- tetragonal AlB2P2As (I-4m2), +2% biaxial strain in the (001) plane: DFT (PBEsol) calculated Eg 0.44 eV
- monoclinic Zn2Sb2O7 (C2/m): hybrid DFT (HSE06) calculated Eg 3.57 eV
- Ga2Al2AsP3 (P3m1): optPBE-vdW calculated Eg 1.21 eV
- cubic InPd2Cu (Fm-3m): HISS+SOC calculated Eg 0.00 eV
- tetragonal Al4PAs2Sb (I-4): r2SCANh calculated Eg 1.85 eV
- orthorhombic CaScCuTe3 (Cmcm): DFT (r2SCAN) calculated Eg 0.49 eV
- tetragonal Sr3La2O5Te (P4/mmm): evGW0@PBEsol calculated Eg 1.97 eV
- monoclinic CsK2Rb2F5 (C2/m), -1% uniaxial strain along [001]: SCAN+rVV10 calculated Eg 6.28 eV
- tetragonal KLiZnS2 (I-4m2): hybrid DFT (HSE06) calculated Eg 3.63 eV
- trigonal Mg3HgS2Te2 (P3m1): optB88-vdW calculated Eg 0.51 eV
- ZnAlInTiO6 (R3): evGW@r2SCAN calculated Eg 5.97 eV
- tetragonal CdHg3Te4 (I-42m), +6.75% shear strain between [001] and [110]: hybrid DFT (HSE06) calculated Eg 0.21 eV
- KHTe (P1): DFT-LDA (remark: doubtful: the gap is so narrow that the bands may be crossed or inverted) calculated Eg 0.07 eV
- tetragonal zinc aluminum selenide (P-42m), +0.75% uniaxial strain along [110]: hybrid DFT (HSE06) calculated Eg 3.01 eV [experimental value: unstrained ZnAl2Se4 (I-4): band gap = 3.52 eV (13 K, optical energy gap)]
- monoclinic NaLa2CsTe4 (P2/m), on the lattice of NaLa2TlTe4: DFT (r2SCAN) calculated Eg 1.77 eV
- rhombohedral CdInPSe (R3m), on the lattice of CdInPS: hybrid DFT (HSE06) calculated Eg 1.62 eV
- 2H-YCuO2 (P63/mmc), -0.8% biaxial strain in the (10-10) plane: DFT (r2SCAN) calculated Eg 2.95 eV [experimental value: unstrained YCuO2 (phase not stated): optical gap = 3.5 eV]
- monoclinic LuAlSi2O7 (C2): hybrid DFT (HSE06) calculated Eg 6.72 eV
- cubic SrCaAuSb (F-43m), -0.75% uniaxial strain along [100]: TASK calculated Eg 1.17 eV
- hexagonal Sb2Te (P-3m1), +3% biaxial strain in the (0001) plane: rev-vdW-DF2 calculated Eg 0.00 eV
- rhombohedral BaTa2As2O11 (R-3m), -1.2% biaxial strain in the (11-20) plane: evGW@r2SCAN calculated Eg 5.67 eV
- ZrNb2 (Cmcm): HISS calculated Eg 0.00 eV
- cubic IrPb2 (Fm-3m): hybrid DFT (HSE06) calculated Eg 0.00 eV
- trigonal ScInGaN3 (P3m1), at 3 GPa: GW (G₀W₀@HSE06) calculated Eg 2.98 eV